LiNi6O7 in R-3 was studied in r2SCAN, where its net spin moment equals 0.00 Bohr magnetons per atom.
La2YGa3Al2O12 in I41/acd was studied in r2SCAN, where its net spin moment equals 0.00 Bohr magnetons per atom.
Within r2SCAN, K2Au3 in Immm is found to have a net spin moment of 0.00 Bohr magnetons per atom.
Rb2AgGaAs2 in Ibam was studied in r2SCAN+rVV10, where its net spin moment equals 0.00 Bohr magnetons per atom.
HfZr2TiPt4 in Pmm2 was studied in r2SCAN, where its net spin moment equals 0.00 Bohr magnetons per atom.
Hg2GeSe4 in P-42m was studied in r2SCAN+rVV10, where its net spin moment equals 0.00 Bohr magnetons per atom.
Within optB86b-vdW, CsCuScTe3 in Cmcm is found to have a net spin moment of 0.00 Bohr magnetons per atom.
TbRe4Ge2 in Cmmm was studied in r2SCAN (remark: 4f moments left out), where its net spin moment equals 0.00 Bohr magnetons per atom.
SrAgCuSiTe4 in P31 was studied in r2SCAN, where its net spin moment equals 0.00 Bohr magnetons per atom.
La5Mo2O12 in C2 was studied in r2SCAN+U, where its net spin moment equals 0.00 Bohr magnetons per atom.
Within r2SCAN, MgRu in P4/mmm (remark: the magnetic order is undecided) is found to have a net spin moment of 0.00 Bohr magnetons per atom.
AgHgBeInTe4 in I-4 was studied in r2SCAN, where its net spin moment equals 0.00 Bohr magnetons per atom.
Within r2SCAN, PdGaO2 in R-3m is found to have a net spin moment of 0.00 Bohr magnetons per atom.
Within r2SCAN, Cu2InO4 in R-3m is found to have a net spin moment of 0.00 Bohr magnetons per atom.
MnP-type iridium monosilicide was studied in r2SCAN, where its net spin moment equals 0.00 Bohr magnetons per atom.
LiGaAlSnSb in R3m was studied in r2SCAN+rVV10, where its net spin moment equals 0.00 Bohr magnetons per atom.
Within r2SCAN+rVV10, SrPbSeS in P4/mmm is found to have a net spin moment of 0.00 Bohr magnetons per atom.
Within r2SCAN+U, GdCuO2 in R-3m is found to have a net spin moment of 0.00 Bohr magnetons per atom.
γ-cobalt metavanadate was studied in r2SCAN+U (remark: the magnetic order is undecided), where its net spin moment equals 0.33 Bohr magnetons per atom. Experimentally, CoV2O6 (P-1) has a saturation moment per atom of 0.3222 μB (powder, in a saturating field, 2 K, magnetisation isotherm).
Within r2SCAN, Na2Cd11 in Pm-3 is found to have a net spin moment of 0.00 Bohr magnetons per atom.
InAl4Sb5 in I-4 was studied in r2SCAN+rVV10, where its net spin moment equals 0.00 Bohr magnetons per atom.
Within r2SCAN, NaMnTe2 in R-3m is found to have a net spin moment of 1.00 Bohr magnetons per atom.
Within HSE06+D3, GaSbCl6 in P21/c is found to have a net spin moment of 0.00 Bohr magnetons per atom.
Within r2SCAN+rVV10, Ru4GaGe3 in P4/mmm is found to have a net spin moment of 0.00 Bohr magnetons per atom.